Q: What does hybrid DFT (HSE06) give for Co₂Ge₄Ni₂Ti₃Zr in Pm?
A: The density of states within about 0.4 eV of the Fermi energy is 0.444 states/eV per atom and the ΔE_mix vs. Pmc21 Zr₂CoNiGe₂ and Pmc21 Ti₂CoNiGe₂ is 14.22 meV/atom.

As measured, BiO3Y (defective fluorite-type cubic, Fm-3m) has a smallest direct gap of 3.6 eV (film, spectroscopic ellipsometry and optical transmission).
Task: estimate the HSE12s result for BiO₃Y in R3c.
Answer: theoretical band gap 4.36 eV

Q: What does OFR2 give for substitutional antimony on the phosphorus site (Sb_P) in PRhTa in Pnma (1 in 8) (remark: doubtful: it includes the strain energy of another functional's geometry)?
A: The substitutional energy is 2.21 eV.

Task: estimate the rVV10 result for a two-dimensional (2D) nanosheet of F₆InRh in C2/m (2 layers).
Answer: cleavage energy 0.34 J m⁻²

Q: What does DFT-PBEsol give for the (010) surface of Ga6P5Sb in Cm (17.6 Å film)?
A: The E_surf is 0.91 J m⁻².

Q: What does DFT (LDA) give for a (100) slab of AlAs₃BGa in Imm2 (9.4 Å film) (remark: doubtful)?
A: The E_vac − EF is 4.94 eV.

Q: What does DFT (r2SCAN) give for AgBiCuO₄ in P-1 (remark: doubtful)?
A: The ΔE_mix vs. I41/a Cu₂BiO₄ and I41/a Ag₂BiO₄ is 4.417 meV/atom.

Q: What does DFT (r2SCAN) give for vanadium(II) sulfide in Pnma?
A: The reflectivity at 589 nm is 52.45 %, the index of refraction at 589 nm is 3.212, the index of refraction at 193 nm is 2.306 and the k at 193 nm is 1.779.